At the DFT-r2SCAN level, NaLa4Pd15 in No. 123 shows a volume of 18.0 Å³/atom. According to DFT-r2SCAN, LiMg4CoF12 in No. 18 has a volume of 10.8 Å³/atom. According to r2SCAN+U, Ba2CaCrO6 in No. 46 has a volume of 16.2 Å³/atom. According to DFT-r2SCAN, iridium diboride in No. 12 has a volume of 9.4 Å³/atom. At the r2SCAN+U+rVV10 level, Cu2HgO4 in No. 88 shows a volume of 10.9 Å³/atom. At the DFT-r2SCAN level, samarium zirconate in No. 227 shows a volume of 13.6 Å³/atom. At the DFT-r2SCAN level, Li3Zr12O8N8 in No. 166 shows a volume of 11.9 Å³/atom. According to DFT-r2SCAN, NaIr2B2 in No. 139 has a volume of 15.6 Å³/atom. At the DFT-r2SCAN level, Co3FeNbTe4 in No. 8 shows a volume of 20.8 Å³/atom. According to DFT-r2SCAN, Sc2WO6 in Pbcn has a volume of 11.5 Å³/atom. According to DFT-r2SCAN, Er3Zn4Si4 in No. 12 has a volume of 18.6 Å³/atom. At the DFT-r2SCAN level, Sr15Fe2Ti8O35 in No. 15 shows a volume of 12.8 Å³/atom. At the B3LYP level, Cu16Al16GeTe15S16 in No. 1 shows a volume of 23.8 Å³/atom. According to r2SCANh, Li3NbMo2Se4 in No. 2 has a volume of 18.3 Å³/atom. According to DFT-r2SCAN, monoclinic zinc diphosphide (without spin polarization) has a volume of 19.6 Å³/atom. Experimentally, ZnP2 (P41212) has a volume of 19.99 Å³/atom (diffraction). At the r2SCANh level, CsNaIn2O4 in No. 166 shows a volume of 14.5 Å³/atom. According to DFT-r2SCAN, KAg3GaTa3O12 in No. 166 has a volume of 13.8 Å³/atom. At the r2SCAN+rVV10 level, Mn2Ga2S5 in P-3m1 shows a volume of 19.7 Å³/atom. According to DFT-r2SCAN, CaPm30N30S in No. 148 has a volume of 16.8 Å³/atom. According to r2SCAN+rVV10, Y5SiTe4 in No. 12 has a volume of 28.3 Å³/atom. According to r2SCAN+rVV10, MoGa32Sn7Sb16Te8 in No. 111 has a volume of 28.9 Å³/atom. According to DFT-HSE06, SrLa6Mn4Fe3GaO24 in No. 146 has a volume of 11.6 Å³/atom. At the r2SCAN+D4 level, bismuth arsenide in No. 146 shows a volume of 30.6 Å³/atom. According to DFT-HSE06, GaAlO3 in No. 13 has a volume of 9.1 Å³/atom. According to DFT-r2SCAN, La3N4H3 in No. 3 has a volume of 14.9 Å³/atom. According to DFT-r2SCAN, InGaTe3 in No. 8 has a volume of 34.7 Å³/atom. At the DFT-r2SCAN level, LiSrCaMg2AlN4 in No. 11 shows a volume of 12.9 Å³/atom. According to r2SCAN+rVV10, LaYSe3 in No. 70 has a volume of 31.2 Å³/atom. At the r2SCAN+D3 level, zirconium triiodide in No. 193 shows a volume of 38.3 Å³/atom. Experiment gives ZrI3 (P63/mcm) a volume of 37.78 Å³/atom (diffraction). According to DFT-r2SCAN, LaY3Hf2Ta2N10 in No. 38 has a volume of 13.1 Å³/atom. According to r2SCAN+rVV10, AgMgF3 in No. 62 has a volume of 11.7 Å³/atom. At the r2SCAN+U level, BaLaF5 in No. 15 shows a volume of 16.5 Å³/atom.